Simulation summary

InCl3 (indium(III) chloride) [No. 36] | PBE | volume: 32 Å^3/atom
W3Ru4B3 [P63mc] | r²SCAN | volume: 12 Å^3/atom
BaSbO3 [No. 15] | r²SCAN | volume: 15 Å^3/atom
ordered W1.5Mo0.5B [No. 42] | r²SCAN | volume: 12 Å^3/atom
Ga2NiLi [No. 225] | PBE | volume: 13 Å^3/atom
BeBaSi2Te6 [No. 1] | r²SCAN | volume: 32 Å^3/atom
PbLa2Sb4 [No. 115] | r2SCAN+rVV10 | volume: 32 Å^3/atom
β-calcium nitride | HSE06 | volume: 18 Å^3/atom
Cs2HgCl4 (cesium tetrachloromercurate) [No. 139] | r²SCAN | volume: 35 Å^3/atom; vs observed: Cs2HgCl4 (Pnma): volume = 35.38 Å³/atom (diffraction)
Tl2SeO3 (thallium(I) selenite) [No. 12] | r2SCAN+rVV10 | volume: 20 Å^3/atom
AlCdSbTe [No. 160] | r2SCAN+rVV10 | volume: 32 Å^3/atom
SnRhY [No. 62] | r²SCAN | volume: 21 Å^3/atom